When YAgSSe (R-3m, no. 166) is calculated with PET-MAD-S 1.6 (machine-learned potential), the mean atomic volume is 23.5 Å3/atom.

When Ti<sub>2</sub>TaSi<sub>4</sub>Ge<sub>2</sub> (C2, no. 5) is calculated with r2SCAN+D3(BJ), the mean atomic volume is 14.4 Å3/atom.

We ran PBEsol on rutile-type WO<sub>2</sub> and found that its mean atomic volume is 10.9 Å3/atom. Experiment gives WO2 (P21/c) a volume of 11.09 Å³/atom (diffraction).

When Zr<sub>5</sub>Al<sub>3</sub> (I4/mcm, no. 140) is calculated with MACE-MPA-0 (machine-learned potential), the mean atomic volume is 20.6 Å3/atom.

We ran HSE06 on Zn<sub>2</sub>Cd<sub>3</sub>HgS<sub>4</sub>Se<sub>2</sub> (P1, no. 1) and found that its mean atomic volume is 24.7 Å3/atom.

When In<sub>8</sub>Sn (I4/mmm, no. 139) is calculated with PET-OMAD-S (machine-learned potential) (remark: doubtful: it relaxed to a cell whose proportions differ from the given one's by over 8%), the mean atomic volume is 25.8 Å3/atom.

When V5WRu4 (P4/mmm) is calculated with r2SCAN, the mean atomic volume is 13.6 Å3/atom.

When Ge<sub>6</sub>SnTe<sub>8</sub> (R-3, no. 148) is calculated with r2SCAN+rVV10, the mean atomic volume is 30.9 Å3/atom.

When Cs<sub>2</sub>NaVO<sub>4</sub> (P2<sub>1</sub>/m, no. 11) is calculated with PET-OMAD-S (machine-learned potential), the mean atomic volume is 19.0 Å3/atom. Measurements on Cs2NaVO4 (P21/m) find a volume of 20.14 Å³/atom (diffraction).

When Cd4ZnS5 (Imm2) is calculated with r2SCAN, the mean atomic volume is 24.2 Å3/atom.

When Li2O (P42/mnm) is calculated with MACE-MPA-0 (machine-learned potential), the mean atomic volume is 9.8 Å3/atom. In the lab, Li2O (Fm-3m) shows a volume of 8.19 Å³/atom (diffraction).

We ran MACE-MPA-0 (machine-learned potential) on Zr<sub>6</sub>VSb<sub>2</sub> (P-62m, no. 189) and found that its mean atomic volume is 21.8 Å3/atom.

We ran PBEsol on La3O8 (P-31m) and found that its mean atomic volume is 16.7 Å3/atom.

We ran r2SCAN on HfZr<sub>2</sub>AlC (Cmc2<sub>1</sub>, no. 36) and found that its mean atomic volume is 17.9 Å3/atom.

We ran r2SCAN on SrH<sub>4</sub>N<sub>2</sub> (I4<sub>1</sub>/amd, no. 141) and found that its mean atomic volume is 11.7 Å3/atom. Experimentally, it has a volume of 11.58 Å³/atom (diffraction).

We ran r2SCAN on Fe<sub>9</sub>Al<sub>7</sub>In<sub>5</sub> (P1, no. 1) and found that its mean atomic volume is 15.4 Å3/atom.